SevenNet-0 (machine-learned potential) gives RuFe2Ni (space group P4/mmm) (remark: without LO-TO splitting) a maximum zone-center phonon frequency (no LO-TO splitting) of 243 1/cm.
r²SCAN+rVV10 gives TaTe2 (space group P63/mmc) (remark: without LO-TO splitting) a maximum zone-center phonon frequency (no LO-TO splitting) of 218 1/cm.
Experimentally, unstrained Ge (4-layer polytype, P63/mmc) has a highest zone-centre phonon of 299 cm⁻¹ (powder, Raman). DFT-LDA predicts that hexagonal-diamond Ge (space group P63/mmc) (+1.2% biaxial strain in the (0001) plane) (remark: without LO-TO splitting) has a maximum zone-center phonon frequency (no LO-TO splitting) of 284 1/cm.
MACE-MPA-0 (machine-learned potential) predicts that PdCuCo4 (space group #123) (remark: without LO-TO splitting) has a maximum zone-center phonon frequency (no LO-TO splitting) of 302 1/cm.
When unstrained CsH2PO4 (P21) is measured, the highest zone-centre phonon is 2680 cm⁻¹ (80 K, Raman). r2SCAN meta-GGA predicts that ferroelectric caesium dihydrogen phosphate (ε_biax = -1.6% in the (001) plane) (remark: without LO-TO splitting) has a maximum zone-center phonon frequency (no LO-TO splitting) of 2854 1/cm.
SevenNet-0 (machine-learned potential) gives PbGeSi2O8 (space group #12) (remark: without LO-TO splitting) a maximum zone-center phonon frequency (no LO-TO splitting) of 834 1/cm.
SevenNet-0 (machine-learned potential) predicts that Hg2AsBr (space group #160) (remark: without LO-TO splitting) has a maximum zone-center phonon frequency (no LO-TO splitting) of 169 1/cm.
PET-OMAD-S (machine-learned potential) gives Ca4BiAs (space group #107) (at 1.5 gigapascals) (remark: without LO-TO splitting) a maximum zone-center phonon frequency (no LO-TO splitting) of 235 1/cm.
PBE+D3(BJ) gives NbSSe (space group P63mc) (remark: without LO-TO splitting) a maximum zone-center phonon frequency (no LO-TO splitting) of 374 1/cm.
optB88-vdW predicts that tantalum(III) nitride (TaN) (space group #194) (ε_biax = -1.5% in the (0001) plane) (remark: without LO-TO splitting) has a maximum zone-center phonon frequency (no LO-TO splitting) of 552 1/cm.
As measured, SiO2 (P42/mnm) has a highest zone-centre phonon of 966.2 cm⁻¹ (Raman). SevenNet-0+D3(BJ) (machine-learned potential) predicts that silicon(IV) oxide (SiO2) (space group #141) (remark: without LO-TO splitting) has a maximum zone-center phonon frequency (no LO-TO splitting) of 903 1/cm.
PET-OMAD-S (machine-learned potential) gives Y3Sc2InP6 (space group #156) (remark: without LO-TO splitting) a maximum zone-center phonon frequency (no LO-TO splitting) of 336 1/cm.
DFT (PBE) predicts that Na6LiCuS4 (space group #12) (remark: without LO-TO splitting) has a maximum zone-center phonon frequency (no LO-TO splitting) of 486 1/cm.
r²SCAN+rVV10 predicts that ordered In0.75Ga0.25Te0.5Se0.5 (space group #156) (remark: without LO-TO splitting) has a maximum zone-center phonon frequency (no LO-TO splitting) of 251 1/cm.
Stillinger-Weber (force field) predicts that Cd3SSeTe (space group Imm2) (remark: without LO-TO splitting) has a maximum zone-center phonon frequency (no LO-TO splitting) of 363 1/cm.
PBE+D3(BJ) predicts that ZrPtSe4 (space group #13) (ε_biax = +1% in the (100) plane) (remark: without LO-TO splitting) has a maximum zone-center phonon frequency (no LO-TO splitting) of 254 1/cm.
DFT (PBE) predicts that Ba2SnTiO6 (space group #123) (remark: without LO-TO splitting) has a maximum zone-center phonon frequency (no LO-TO splitting) of 683 1/cm.
In experiments on unstrained TiO2 (rutile, P42/mnm), the highest zone-centre phonon is 826 cm⁻¹ (B2g, highest Raman-active mode). DFT (PBE) predicts that titanium(IV) oxide-II (ε_biax = +1.5% in the (010) plane) (remark: without LO-TO splitting) has a maximum zone-center phonon frequency (no LO-TO splitting) of 766 1/cm.
DFT (PBEsol) predicts that ordered Mg0.5Zn0.5GeO3 (space group #146) (remark: without LO-TO splitting) has a maximum zone-center phonon frequency (no LO-TO splitting) of 680 1/cm.
Experiment gives unstrained LiOH (P4/nmm) a highest zone-centre phonon of 3678 cm⁻¹ (powder, infrared absorption). PBEsol+D3(BJ)-ATM gives anhydrous lithium hydroxide (LiOH) (space group #129) (-2.4% uniaxial deformation along [110], cell otherwise fixed) (remark: without LO-TO splitting) a maximum zone-center phonon frequency (no LO-TO splitting) of 3736 1/cm.
DFT (PBE) predicts that a two-dimensional crystal of SnSSe (remark: without LO-TO splitting) has a maximum zone-center phonon frequency (no LO-TO splitting) of 315 1/cm.
PET-MAD-S 1.6 (machine-learned potential) gives B2 YZn (ε_biax = -2% in the (111) plane) (remark: without LO-TO splitting) a maximum zone-center phonon frequency (no LO-TO splitting) of 157 1/cm.
MACE-MPA-0 (machine-learned potential) gives MoSiC2 (space group #156) (remark: without LO-TO splitting) a maximum zone-center phonon frequency (no LO-TO splitting) of 726 1/cm.
revPBE+D3(BJ) gives ordered GaTe0.5Se0.5 (space group #160) (at 8 gigapascals) (remark: without LO-TO splitting) a maximum zone-center phonon frequency (no LO-TO splitting) of 331 1/cm.